C49 ZrSi2, (001) in-plane biaxial strain of +1%, no out-of-plane cell relaxation | revPBE | average DOS within approximately ±0.2 eV of the Fermi level 0.235 states/eV per atom
W2TaReS8 (P-6m2) | r2SCAN+D3(BJ) | net magnetization 0.1 μB per atom
ordered Hf0.5Ti0.5O2 (C2/m, #12), (010)-plane biaxial strain: +2% | DFT-PBE | longest O bond length in the first coordination shell 2.173 Å | relative change in the (010) interplanar spacing -1.681 %
AgCsO (I4/mmm, #139), I-4m2 before relaxation | DFT (LDA) | V/N 25 A^3/atom; vs experiment: volume = 26.96 Å³/atom (diffraction)
CdIn4As4S (R3m, #160) | PET-OMat-S+D3(BJ) (machine-learned potential) | V/N 28 A^3/atom
AlCoO3 (R-3, #148), at 6 GPa | DFT-PBEsol (remark: doubtful) | direction-averaged optical dielectric constant 7.817 | directionally averaged long-wavelength refractive index 2.796
WCaO4 (I41/a, #88), (001)-plane biaxial strain: -3% | DFT-PBE | unit-cell parameter a 5.155 Å | c 11.82 Å | calculated density 6.090 g cm⁻³ | mean nearest-neighbour (NN) spacing 1.905 Å | minimum first-shell coordination distance d_min of Ca 2.412 Å | longest Ca bond length in the first coordination shell 2.492 Å; vs experiment: unstrained WCaO4 (scheelite, I41/a): a = 5.24, c = 11.38 Å, density = 6.12 g/cm³ (X-ray density)
ZnPtSr (Ima2, #46) | DFT-PBE | unit-cell parameter a 4.704 Å | unit cell dimension b 7.885 Å | c 7.346 Å | calculated density 8.487 g cm⁻³ | mean nearest-neighbour (NN) spacing 2.760 Å | minimum first-shell coordination distance d_min of Zn 2.568 Å
SrZrCO (P3m1) | DFT-PBEsol | calculated density 4.616 g cm⁻³ | mean nearest-neighbour (NN) spacing 2.153 Å | unit-cell parameter a 3.781 Å | c 6.010 Å | average Zr-site bond length (4 nearest neighbors) 2.177 Å
Na5KS6 (Amm2, #38) | DFT (LDA) | hole effective mass (harmonic mean over directions) 1.028 m_e
ordered SnS0.4Se0.6 (R-3m, #166), -3% strain applied along the [100] axis | DFT-PBE | mean transverse normal strain 0.954 %
anatase-type ZrO2 (I41/amd) | DFT-PBEsol | shear sound speed (polycrystalline) 2.804 km s⁻¹ | Debye temperature from elastic constants 390.6 K; vs experiment: ZrO2 (phase not stated): transverse speed of sound = 3660 m/s (ceramic, sample density 5.70 g/cm3)
Sn2NbMn (P21, #4) | PET-OMat-S (machine-learned potential) | lowest zone-center optical phonon frequency (negative if imaginary) 59.10 cm-1
TaBiPb2O6 (P4/mmm, #123), at 12 GPa | DFT-PBEsol | average DOS within approximately ±0.2 eV of the Fermi level 0.202 states/eV per atom
Ti3HfSi3Ge (Pm, #6), -1% strain applied along the [001] axis | rev-vdW-DF2 | average DOS within approximately ±0.2 eV of the Fermi level 0.299 states/eV per atom
SiGe (Imm2), on the lattice of SiSn | DFT-PBEsol | mean nearest-neighbour (NN) spacing 2.582 Å | average Ge-site bond length (4 nearest neighbors) 2.601 Å
GaTlS2 (P-6m2, #187) | r2SCAN+D3(BJ)-ATM+SOC | V/N 25 A^3/atom
Ga5CoY (P4/mmm, #123) | DFT-r2SCAN (remark: doubtful: it includes the strain energy of another functional's geometry) | E_form -0.5 eV per atom
ordered Si1.5Ge0.5C (P3m1, #156), at 6 GPa | GFN1-xTB (tight binding) | average DOS within approximately ±0.4 eV of the Fermi level 0.135 states/eV per atom
high cristobalite (SiO2) | B3LYP | calculated band gap Eg 7.3 eV; vs experiment: SiO2 (α-quartz, P3121): band gap = 8.9 eV
CdPbS2 (P3m1, #156), at 1.5 GPa | WC | hole effective mass (harmonic mean over directions) 0.741 m_e
NbFeSb (F-43m), +6.75% shear strain between [001] and [110] | DFT-PBEsol | energy relative to the unstrained structure 17.75 meV per atom | tangential stress 4.944 GPa
trigonal ZrLi2F6, (0001)-plane biaxial strain: -1% | CHGNet 0.3.0 (machine-learned potential) | energy relative to the unstrained structure 0.542 meV per atom | average in-plane stress (σxx + σyy)/2 (tensile > 0) -0.762 GPa
Tb2FeC4 (Ibam) | DFT-PBE | E_form -0.3 eV per atom